Calculated properties

r2SCAN+rVV10 predicts that NaSc36As32Te8 [R-3m] has a volume of 22.2 Å³ per atom.

strained cells' levels (r2SCAN, without spin-orbit coupling) predicts that In8Ga3AlAs12 [I-4] (temperature: 300, bands: hse06, carriers: electrons, doping: 19) has an electron deformation potential of 7.0 eV.

r2SCAN, against HSE06's band edges gives a phosphorus atom occupying a sulfur lattice site (PS) in Li2HgAl2S5 [C222_1] a donor CTL below the CB minimum of 1.62 eV, an acceptor transition level relative to the valence band maximum of 1.91 eV, a deepest defect level measured from the nearest band edge of 1.62 eV, a photon energy at the acceptor emission maximum of 1.36 eV and a classical barrier for nonradiative carrier capture of 0.84 eV.

DFT (r2SCAN) gives Na3LiWO5 [P-1] an elastic shear modulus of 47 GPa and a modulus of elasticity of 114 GPa.

hybrid DFT (HSE06) predicts that Ga2Al5Te10 [R3] has a calculated E_g of 1.80 eV.

DFT (r2SCAN) predicts that Cu5Au3Te [P4/nmm] has a calculated E_g of 0.00 eV.

DD-r2SCANH gives LiBeVO4 [R3] a calculated E_g of 6.68 eV.

DFT (r2SCAN) predicts that Ni8IrAl8Si2 [R3m] has an elastic shear modulus of 82 GPa and a modulus of elasticity of 213 GPa.

r2SCAN+rVV10 gives Hf10Ta2Be4HgSi8Te4 [P2/m] a net magnetization of 0.00 Bohr magnetons per atom.

DFT (r2SCAN) predicts that Mg3ZnO4 [I-43m] has a volumetric mass density of 4.47 g/cc, a decomposition energy ΔE_d (compound minus competing phases) of 24 meV atom⁻¹ and a cohesive energy E_c of 4.86 eV/atom.

DFT (r2SCAN) predicts that RhPdCu2ZnAl3 [P4mm] has a maximum magnetic moment on an individual atom of 0.14 μB, a magnetic polarization J of 0.02 T and an absolute value of the spin polarization at E_F of 9 %.

DFT (r2SCAN) predicts that the orthorhombic vanadium(III) phosphate(010) surface [Cmcm] has a surface energy per unit area of 0.93 J/m².

DFT (r2SCAN) gives Mo8GeSi15 [P4mm] a volume of 13.5 Å³ per atom.

DFT (r2SCAN) gives monoclinic thallium gallium disulfide [C2/c] a bulk modulus of 34 GPa.

r2SCAN+rVV10 predicts that a neutral Ge vacancy in ScGeTe3 [P-31m] (Ge-rich) has an E_f of 1.67 eV.

DFT (r2SCAN) predicts that RbNbO3 [P-1] has a volume of 16.9 Å³ per atom. Experimentally, it has a volume of 17.24 Å³/atom (diffraction).

DFT (r2SCAN) predicts that V12O13 [R-3] has a net magnetization of 0.00 Bohr magnetons per atom.

hybrid DFT (HSE06) gives FeAlN2 [P3m1] a calculated E_g of 2.76 eV.

the study of adsorption in HSE06 (starting from r2SCAN's structures) gives the KBaCu4S4(131) surface [Cmmm] a H adsorption energy (HSE06) of -0.27 eV, an adsorption energy E_ads of CH3 calculated with the HSE06 hybrid functional of 0.67 eV and a difference in adsorption energy (H minus CH3) at the HSE06 level of -0.93 eV.

r2SCAN+rVV10 predicts that Ba2CBi [C2] has a formation enthalpy of -0.76 eV/atom.

hybrid DFT (HSE06) predicts that Na2ZnGeO4 [Pc] has a calculated E_g of 4.54 eV.

r2SCAN+rVV10 gives SnGeSe4 [I-4] a calculated E_g of 1.69 eV.

r2SCAN with the RPA's correction gives a neutral missing tin atom (VSn) in KPdSn3 [I4mm] a formation energy of a neutral Sn vacancy including the random phase approximation correction of 1.40 eV.

DFT (r2SCAN) gives the Ba2LaReO6(112) surface [C2/m] (remark: on (112), nearest to O) an E_a(H2* dissociation, r2SCAN) of 0.11 eV and a transition-state (TS) energy for H2 splitting at the r2SCAN level of -0.01 eV.